DFT results

HfCo<sub>4</sub>P<sub>2</sub> [P4<sub>2</sub>/mnm, no. 136]; DFT-PBE; volume 11.9 Å³ per atom
ordered Zn<sub>0.5</sub>Hg<sub>0.5</sub>Se<sub>0.5</sub>Te<sub>0.5</sub> [R3m, no. 160]; DFT-PBEsol; volume 28.3 Å³ per atom
wurtzite GaN [P6<sub>3</sub>mc, no. 186], +0.75% biaxial strain in the (0001) plane; PET-OMat-S (machine-learned potential); volume 11.9 Å³ per atom [experiment: unstrained GaN (P63mc): volume 11.52 Å³/atom (diffraction)]
CaSrZrSnO<sub>6</sub> [P4/mmm, no. 123]; DFT-PBE; volume 14.1 Å³ per atom
Ag<sub>2</sub>V<sub>3</sub>S<sub>6</sub>Te [P-62m, no. 189], +1.2% uniaxial strain along [1-100]; DFT-r2SCAN; volume 17.9 Å³ per atom [experiment: unstrained Ag2V3S6Te (P-62m): volume 17.74 Å³/atom (293 K, diffraction)]
PtPdGeSi [Pm, no. 6]; DFT-PBE; volume 16.2 Å³ per atom
Pd<sub>5</sub>Hg [P3m1, no. 156], -0.5% biaxial strain in the (11-20) plane; SevenNet-0 (machine-learned potential); volume 16.4 Å³ per atom
4H-Ge [P63/mmc], +0.75% biaxial strain in the (10-10) plane; GFN1-xTB (tight binding); volume 24.6 Å³ per atom [experiment: unstrained Ge (Fd-3m): volume 22.64 Å³/atom (298 K, diffraction)]
palmierite-type Sr<sub>3</sub>V<sub>2</sub>O<sub>8</sub>; DFT-PBEsol; volume 13.8 Å³ per atom [experiment: volume 14.10 Å³/atom (diffraction)]
B1 CdTe, -1.5% biaxial strain in the (001) plane; DFT-r2SCAN; volume 27.7 Å³ per atom [experiment: unstrained CdTe (F-43m): volume 34.01 Å³/atom (diffraction)]
Li2AgAlN2 [Pmn21]; DFT-PBE; volume 10.7 Å³ per atom
RuO2 [P42/mnm]; GFN1-xTB (tight binding); volume 10.5 Å³ per atom [experiment: volume 10.46 Å³/atom (diffraction)]
TaNbCN [Cm, no. 8]; rev-vdW-DF2; volume 11.2 Å³ per atom
Ba<sub>3</sub>Ru<sub>2</sub>O<sub>7</sub> [I4/mmm, no. 139], -2% uniaxial strain along [001]; MACE-MPA-0 (machine-learned potential); volume 14.8 Å³ per atom
ordered In<sub>0.75</sub>Ga<sub>0.25</sub>N [Pm, no. 6], -1% biaxial strain in the (010) plane; DFT-PBEsol; volume 14.2 Å³ per atom
PbZn2SeTe2 [Imm2]; MACE-MPA-0 (machine-learned potential); volume 33.0 Å³ per atom